Simulation summary

Task: estimate the DFT (LDA) result for Mo1 Nb3 S5 Se3 (Pm, #6) (remark: doubtful).
Answer: DOS within ~0.4 eV of E_F 0.616 states/eV per atom

Task: estimate the DFT (LDA) result for Se1 Ta1 Te3 W1 (P3m1, #156) (remark: doubtful: it includes the strain energy of another functional's geometry).
Answer: formation energy from the elements -0.29 eV per atom

Task: estimate the LDA (VWN) result for monoclinic InSe (C2/m, #12) (remark: doubtful).
Answer: average electron effective mass 0.20 m0
In experiments on InSe (phase not stated), the electron mass is 0.143 m_e.

Task: estimate the B3LYP result for hexagonal GeSb2Te4.
Answer: calculated VBM–CBM gap 1.02 eV

Q: What does PET-OMAD-S (machine-learned potential) give for Hf3Zr3Al6C10 (P-3m1)?
A: The bulk modulus B is 195 GPa.

Q: What does DFT-PBEsol give for K4 P2 Zn1 (R-3m, #166) (ε_biax = +1.5% in the (0001) plane)?
A: The E_strained − E_unstrained is 1.860 meV/atom and the direction-averaged in-plane stress σ_ip (positive for tension) is 0.580 GPa.

Task: estimate the DFT-HSE06 result for tetragonal PbTiO3 (ε_biax = -2.4% in the (110) plane) (remark: doubtful: it includes the strain energy of another functional's geometry).
Answer: E_strained − E_unstrained 1.885 meV/atom

Q: What does DFT-r2SCAN give for O10 Sn3 Ti2 (Cmmm, #65) ([001], [010] shear strain component = +4.5%)?
A: The calculated E_g (direct) is 2.091 eV.

Task: estimate the DFT-PBE result for B1 C9 V10 (P3m1, #156).
Answer: V/N 10.4 Å³ per atom

Q: What does revPBE give for Ca1 O6 Sr1 Zr2 (P4/mmm, #123)?
A: The average electron effective mass is 0.52 m0.

Q: What does DFT-r2SCAN give for Ni1 O1 (P42/mmc, #131) (+1% uniaxial strain parallel to [100])?
A: The V/N is 9.7 Å³ per atom.
When unstrained Ni1 O1 (Fm-3m) is measured, the volume is 9.12 Å³/atom (diffraction).

Q: What does vdW-DF-cx give for In1 Zr1 (Pm-3m, #221) (remark: without LO-TO splitting)?
A: The highest phonon wavenumber at q = 0 (without LO–TO splitting) is 175 cm^-1.

Task: estimate the DFT-PBE result for Fe6 Mg1 P4 (P-6m2, #187).
Answer: V/N 11.4 Å³ per atom

Q: What does PET-OMAD-S (machine-learned potential) give for GaAl2As2Bi (P3m1)?
A: The isotropic shear modulus μ (Hill approximation) is 26.19 GPa, the Hill Young's modulus E_H is 67.63 GPa, the elastic stiffness coefficient c11 is 89.25 GPa, the elastic stiffness coefficient c12 is 36.90 GPa, the elastic stiffness coefficient c13 is 31.18 GPa and the elastic stiffness coefficient c33 is 110.3 GPa.

Task: estimate the PET-OMat-S (machine-learned potential) result for In3Ga3Al2As8 (P3m1) (-2.4% biaxial strain in the (0001) plane).
Answer: V/N 25.0 Å³ per atom

Q: What does r2SCAN+rVV10 give for vulcanite CuTe (Pmmn)?
A: The DOS within ~0.2 eV of E_F is 0.330 states/eV per atom and the average v_F is 7.637 10⁵ m/s.

Task: estimate the DFT-PBE result for C2 Cr1 Mo1 (R-3m, #166) (9 GPa).
Answer: V/N 9.3 Å³ per atom

Task: estimate the DFT-PBEsol result for a sheet of Ge2SSe (+2% biaxial strain in its plane).
Answer: calculated VBM–CBM gap 1.53 eV

Q: What does HSE06@PBE give for NaBH4 (P42/nmc)?
A: The calculated E_g (direct) is 7.450 eV.

Q: What does DFT (LDA) give for Br4 Cd1 Hg1 (P-4m2, #115)?
A: The bulk modulus B is 20 GPa.

Q: What does PET-OMat-S (machine-learned potential) give for Cu1 S2 V1 (P-3m1, #164) (remark: not the ground state)?
A: The formation energy from the elements is -0.55 eV per atom.

Task: estimate the LAK result for La1 Pb1 Sn2 (P4/mmm, #123).
Answer: DOS within ~0.2 eV of E_F 0.568 states/eV per atom

Task: estimate the DFT-PBEsol result for Nb1 Ru2 Ti1 (Fm-3m, #225) (remark: without LO-TO splitting).
Answer: highest phonon wavenumber at q = 0 (without LO–TO splitting) 216 cm^-1

Q: What does DFT-PBEsol give for Ni1 O3 Y1 (R-3c, #167)?
A: The DOS within ~0.2 eV of E_F is 0.368 states/eV per atom, the near-E_F spin polarization is -15.01 % and the maximum atom-resolved spin moment is 0.226 Bohr magnetons.
Experimentally, Ni1 O3 Y1 (monoclinic distorted perovskite, insulating state, P21/c) has an ordered moment of 0.7 μB (powder, for Ni).

Q: What does r2SCAN+D3(BJ) give for Mo4 Se3 Te5 (Pm, #6) (2 GPa)?
A: The V/N is 22.8 Å³ per atom.

Task: estimate the DFT (LDA) result for H4 Sn1 (Cmcm, #63).
Answer: V/N 9.6 Å³ per atom

Task: estimate the DFT-PBEsol result for Mg3 Ni1 O4 (Pm-3m, #221).
Answer: total magnetic moment per atom 0.00 μB per atom

Q: What does PET-OMat-S (machine-learned potential) give for Cd3 Sn1 Te4 (Pm-3m, #221)?
A: The bulk modulus B is 41 GPa.

Task: estimate the DFT-PBE result for Ga2 In1 N3 (Immm, #71).
Answer: density 7.508 g/cm^3, average nearest-neighbor distance 2.139 Å, cell parameter a 3.115 Å, lattice parameter b 4.470 Å, lattice parameter c 9.415 Å and avg. NN distance at the Ga site (6 neighbors) 2.188 Å

Q: What does PET-MAD-S 1.6 (machine-learned potential) give for Al5 As2 P1 Sb2 (R3m, #160)?
A: The V/N is 24.9 Å³ per atom.

Task: estimate the PET-OMAD-S (machine-learned potential) result for C1 Hf1 N1 Zr1 (R3m, #160).
Answer: V/N 12.0 Å³ per atom

Q: What does PBE+D3(BJ) give for V2Mo2O11 (R-3m) (-1.5% uniaxial strain along [0001], other dimensions held) (remark: doubtful)?
A: The hole eff. mass (directional harmonic avg.) is 2.106 m0.